{"compound": "Li₂Mo₂O₅(SeO₃)₂", "space_group": "Pmn2₁, #31", "method": "r2SCANh", "calculated band-gap energy [eV]": 3.50}
{"compound": "cubic Mg₂Sn", "method": "PBE0", "calculated band-gap energy [eV]": 0.77, "lab value": "band gap = 0.33 eV (C1)"}
{"compound": "defect chalcopyrite ZnGa2S4", "space_group": "I-4", "method": "HSE06+D3", "calculated band-gap energy [eV]": 3.69}
{"compound": "rhombohedral CrBr₃", "method": "r2SCAN0", "calculated band-gap energy [eV]": 4.08, "lab value": "optical gap = 1.68 eV (4.2 K, optical absorption)"}
{"compound": "PrScO₃", "space_group": "Pnma, #62", "method": "optB86b-vdW", "remark": "4f levels left out", "calculated band-gap energy [eV]": 4.33, "lab value": "band gap = 4.74 eV"}
{"compound": "Bi₃(TeO₆)(BO₃)", "space_group": "P6₃, #173", "system": "on the r2SCAN structure", "method": "evGW0", "calculated band-gap energy [eV]": 4.65}
{"compound": "CsCdAuS₂", "space_group": "Cmme, #67", "system": "on the r2SCAN+rVV10 structure", "method": "DD-r2SCANH with spin-orbit coupling", "calculated band-gap energy [eV]": 3.60, "lab value": "CsCdAuS2 (phase not stated): band gap = 3.0 eV"}
{"compound": "Cs₅P₅Se₁₂", "space_group": "P-4, #81", "system": "on the r2SCAN+rVV10 structure", "method": "HSE", "calculated band-gap energy [eV]": 2.21, "lab value": "optical gap = 2.17 eV (approximate, absorption edge)"}
{"compound": "tetragonal ZrO₂", "method": "PBE0", "calculated band-gap energy [eV]": 6.50, "lab value": "band gap = 5.8 eV (tetragonal)"}
{"compound": "zinc-blende SiC", "method": "B3LYP", "calculated band-gap energy [eV]": 2.99, "lab value": "band gap = 2.3 eV (3C, indirect)"}
{"compound": "tetragonal CsAuBr₃ perovskite", "method": "HSE06+D3", "calculated band-gap energy [eV]": 1.01, "lab value": "optical gap = 1.6 eV (distorted perovskite, optical reflectivity)"}
{"compound": "Zn₃As₂", "space_group": "P4₂/nmc, #137", "method": "HSE", "calculated band-gap energy [eV]": 0.58, "lab value": "Zn3As2 (α): band gap = 0.93 eV (298 K)"}